First-principles data

At the DFT-PBEsol level, Sr2SbH in P4/mmm, #123 (same cell size and shape as Sr2SbF) (remark: without LO-TO splitting) shows a maximum zone-center phonon frequency (no LO-TO splitting) of 732 1/cm.
At the DFT-PBEsol level, SrZrC4 in C2/m, #12 (remark: without LO-TO splitting) shows a maximum zone-center phonon frequency (no LO-TO splitting) of 1613 1/cm.
According to PET-OMAD-S (machine-learned potential), zirconium titanate in Cmmm, #65 (sheared by +3% between the [100] and [010] axes) (remark: without LO-TO splitting) has a maximum zone-center phonon frequency (no LO-TO splitting) of 771 1/cm. Experimentally, unstrained ZrTiO4 (zirconium titanate, Zr/Ti disordered, Pbcn) has a highest zone-centre phonon of 790 cm⁻¹ (powder, Raman spectroscopy).
At the GFN1-xTB (tight binding) level, PtS2 in P-3m1 (remark: without LO-TO splitting) shows a maximum zone-center phonon frequency (no LO-TO splitting) of 258 1/cm. Measurements on PtS2 (P-3m1) find a highest zone-centre phonon of 343 cm⁻¹ (film, Raman).
At the DFT (LDA) level, CdZnSSe in P3m1 (-0.75% biaxial strain in the (0001) plane) (remark: without LO-TO splitting) shows a maximum zone-center phonon frequency (no LO-TO splitting) of 292 1/cm.
At the PET-MAD-S 1.6 (machine-learned potential) level, zirconium orthogermanate in Cmmm, #65 (remark: without LO-TO splitting) shows a maximum zone-center phonon frequency (no LO-TO splitting) of 814 1/cm. Experiment gives ZrGeO4 (I41/a) a highest zone-centre phonon of 802 cm⁻¹ (powder, Raman spectroscopy).
According to PET-OMat-S (machine-learned potential), Au2AgIn in P-6m2, #187 (remark: without LO-TO splitting) has a maximum zone-center phonon frequency (no LO-TO splitting) of 165 1/cm.
At the SevenNet-0 (machine-learned potential) level, ScGa2AlO6 in Cm, #8 (remark: without LO-TO splitting) shows a maximum zone-center phonon frequency (no LO-TO splitting) of 718 1/cm.
According to DFT-PBEsol, rock salt caesium chloride in Fm-3m, #225 (uniaxial [110] strain of +2%) (remark: without LO-TO splitting) has a maximum zone-center phonon frequency (no LO-TO splitting) of 99 1/cm. Experimentally, CsCl (Pm-3m) has a highest zone-centre phonon of 101 cm⁻¹ (film, far-infrared transmission).
At the GFN1-xTB (tight binding) level, Ga4P2AsSb in Pmm2, #25 (remark: without LO-TO splitting) shows a maximum zone-center phonon frequency (no LO-TO splitting) of 313 1/cm.
At the DFT-PBE level, Pb3S2Se in P-3m1, #164 (uniaxial [0001] strain of +0.75%) (remark: without LO-TO splitting) shows a maximum zone-center phonon frequency (no LO-TO splitting) of 219 1/cm.
At the PET-OMAD-S (machine-learned potential) level, CdBe3S2Se2 in P3m1 (remark: without LO-TO splitting) shows a maximum zone-center phonon frequency (no LO-TO splitting) of 619 1/cm.
At the SevenNet-0 (machine-learned potential) level, HfTa2C3 in P-3m1, #164 (remark: without LO-TO splitting) shows a maximum zone-center phonon frequency (no LO-TO splitting) of 591 1/cm.
According to SevenNet-0 (machine-learned potential), YScGa6N8 in C2/m (remark: without LO-TO splitting) has a maximum zone-center phonon frequency (no LO-TO splitting) of 671 1/cm.
At the PET-OMat-S (machine-learned potential) level, InAl2P2As in P3m1, #156 (remark: without LO-TO splitting) shows a maximum zone-center phonon frequency (no LO-TO splitting) of 409 1/cm.
According to MACE-MPA-0 (machine-learned potential), CdZnSeTe in R3m, #160 ((10-10) biaxial strain, ε_∥ = +2.4%, ε_⊥ = 0) (remark: without LO-TO splitting) has a maximum zone-center phonon frequency (no LO-TO splitting) of 148 1/cm.